First-principles data

Crystal	Space group	Case	Theory	Remark	Result	measured
trigonal Zr₃IrGa₅	P31m	aluminum incorporated on the gallium sublattice (Al(Ga)) (12-fold site), 1 of 15 replaced	DFT (r2SCAN)	-	lattice parameter a 6.671 Å; length of lattice vector c 4.047 Å; doped-site bond distance d_avg, averaged over the 12 nearest neighbours 2.883 Å; relative change in volume per atom 0.087 %	-
tetragonal Y₂Pd₃Ga₄Al	P4̄m2	neutral antisite aluminum on the gallium sublattice (Al(Ga)) (site 1 of 3), 30-atom host supercell	DFT (r2SCAN)	-	N(E) within ~0.4 eV of EF 0.467 states/eV per atom	-
Mg2YSnN	P4/mmm	neutral Mg interstitial, 30-atom cell	r²SCAN+SOC	-	N(E) within ~0.4 eV of EF 0.214 states/eV per atom	-
tetragonal Mg₈LaAg₄	I4/mmm	-	MACE-MPA-0 (machine-learned potential)	-	bulk modulus B 47 GPa	-
tetragonal Sr₂Pt₃Al₄Ge	P4̄m2	-	MS-PBEl	-	N(E) within ~0.4 eV of EF 0.476 states/eV per atom	-
cubic W₃Mo	Fm3̄m	neutral tungsten monovacancy (V(W)) (next to 8 W), Mo-rich case, periodic cell with 32 atoms	hybrid DFT (HSE06)	doubtful: it includes the strain energy of another functional's geometry	formation energy E_f 4.09 eV	-
(0 1 0)-oriented orthorhombic Ga₂AlPAs₂ surface	Imm2	d_slab = 7.9 Å	vdW-DF2	-	calculated energy gap 1.27 eV	-
triclinic SrCuBiSe₃	P1̄	neutral selenium monovacancy (V(Se)) (5-fold site), 36-atom cell, μi = μi(pure element)	DFT-PBEsol	-	formation energy E_f 2.05 eV	-
Hf2Ti2GeSi7	C2	neutral Si vacancy (next to 1 Ge, 3 Hf, 4 Si and 2 Ti), 24-atom cell, from the pure elements	DFT (r2SCAN)	-	formation energy E_f 2.26 eV	-
triclinic Ba₄In₂Te₃Se₅	P1	-	AM05	doubtful: it includes the strain energy of another functional's geometry	heat of formation -1.25 eV/atom	-
monoclinic Ni₃Cu₇	C2/m	-	r²SCAN+rVV10	-	heat of formation 0.04 eV/atom	-
(0 0 1)-oriented tetragonal UMn₄P₂ surface	P4₂/mnm	d_slab = 5.4 Å	DFT-PBEsol	doubtful	total magnetic moment per atom 0.89 μB/atom	-
monoclinic SrSn₄	C2/c	-	mBEEF	-	N(E) within ~0.4 eV of EF 0.465 states/eV per atom	-
monoclinic Sb₄Se₄TeS	C2/m	-	PET-MAD-S 1.6+D3(BJ) (machine-learned potential)	-	bulk modulus B 37 GPa	-
orthorhombic Al₂S₃ (aluminium sulfide)	Cmc2₁	-	LMBJ	-	hole conductivity effective mass (directional harmonic mean) 1.216 m0	-
(0 0 1)-oriented orthorhombic TaIrSi surface	Pnma	d_slab = 10.9 Å	TASK	-	electron work function 4.19 eV	-
monoclinic WMo₉Ge₆	C2	neutral antisite tungsten on the germanium sublattice (W(Ge)) (next to 9 Mo and 1 W), 32-atom host supercell	DFT (r2SCAN)	-	N(E) within ~0.4 eV of EF 0.628 states/eV per atom	-
BiSbSeTe2	Cm	sheet, 1 layer	DFT (LDA)	doubtful: it includes the strain energy of another functional's geometry	heat of formation -0.14 eV/atom	-
orthorhombic BaLa₃Sr₄Zn₂	Amm2	-	SevenNet-l3i5 (machine-learned potential)	-	bulk modulus B 19 GPa	-
monoclinic Mg₂Ag₄Ga₂OF₁₃	Pm	distant dopant pair	PBE0	doubtful: it includes the strain energy of another functional's geometry	defect–defect interaction energy (negative if attractive) 1.296 eV	-
cubic ZrB₁₂ (zirconium dodecaboride)	Fm3̄m	-	PET-OMat-S (machine-learned potential)	-	cell volume per atom 7.8 Å³ per atom	volume 7.82 Å³/atom (293 K, diffraction)
tetragonal BaIn₂Ir₄Sn₄	I4̄2m	lead incorporated on the tin sublattice (Pb(Sn)), 1 of 12 replaced	DFT-PBEsol	-	energy of substitution 0.83 eV	-
Ir4RhCu2	Immm	-	DFT (r2SCAN)	-	cell volume per atom 13.5 Å³ per atom	-
orthorhombic CdTiO₃ (cadmium titanium oxide)	Pmc2₁	neutral titanium monovacancy (V(Ti)), 40-atom cell, μi = μi(pure element)	r²SCAN+D3(BJ)-ATM	-	formation energy E_f 16.12 eV	-
monoclinic InBiS₂	Cm	-	rVV10	-	VRH shear modulus G 14.13 GPa; Hill Young's modulus EH 37.36 GPa; ν (Hill average) 0.322	-
trigonal Mg₂Pd₃Sb	P3̄m1	neutral antisite palladium on the magnesium sublattice (Pd(Mg)) (site 1 of 3), 36-atom host supercell	MS-PBEl	-	N(E) within ~0.4 eV of EF 0.376 states/eV per atom	-
hexagonal Nb₅MoC₆	P6̄2m	-	SevenNet-l3i5 (machine-learned potential)	-	VRH shear modulus G 137.8 GPa; Hill Young's modulus EH 351.6 GPa; highest zone-center phonon frequency of the computed cell 683.0 cm⁻¹; energy of mixing ΔE_mix (reference states: MoC and NbC, both in space group P6̄m2) 18.14 meV atom⁻¹; ν (Hill average) 0.276; speed of sound (longitudinal, polycrystalline) 7.705 km s⁻¹	-
tetragonal NaTaN₂	I4̄2d	neutral tantalum self-interstitial (Taᵢ), 32-atom cell, μi = μi(pure element)	r²SCAN+D3(BJ)-ATM	-	formation energy E_f 4.10 eV	-
(1 1 0)-oriented cubic Fr₂NbBr₆ surface	Fm3̄m	d_slab = 3.8 Å	DFT (r2SCAN)	-	mean distance to the closest neighbouring atom 2.830 Å; film thickness measured between the outermost atomic centers 3.676 Å; separation of the closest pair of atoms 2.587 Å	-
orthorhombic In₃AlPSb₃	Pmm2	neutral antisite antimony on the indium sublattice (Sb(In)) (site 3 of 3), 32-atom cell, μi = μi(pure element)	hybrid DFT (HSE06)	doubtful: it includes the strain energy of another functional's geometry	formation energy E_f 1.95 eV	-
YbFe2Ge2	I4/mmm	(100) surface, 7.7 Å film	DFT (r2SCAN)	4f moments left out	N(E) within ~0.2 eV of EF 0.450 states/eV per atom; spin polarisation of the electronic states near the Fermi level 0.50 %; maximum atom-resolved spin moment 2.381 μ_B	-
CuAl2-type AgIn₂	-	copper incorporated on the silver sublattice (Cu(Ag)), 1 of 8 replaced	hybrid DFT (HSE06)	-	N(E) within ~0.4 eV of EF 0.338 states/eV per atom	-